Computed values

Crystal, Symmetry, Functional, Volume [Å³ per atom], lab value
Hf3Ti3C4, P3m1, PET-OMAD-S (machine-learned potential), 14, -
wurtzite BAs, P63mc, PET-OMAD-S (machine-learned potential), 14, BAs (F-43m): volume = 13.63 Å³/atom (diffraction)